- delafossite AlAgO2 (R-3m): hybrid DFT (HSE06) calculated band gap 2.8 eV [lab value: band gap = 3.2 eV (3-layer polytype, powder, diffuse reflectance)]
- Mg3Cd3Se5Te (P3m1): DFT-PBEsol calculated band gap 0.5 eV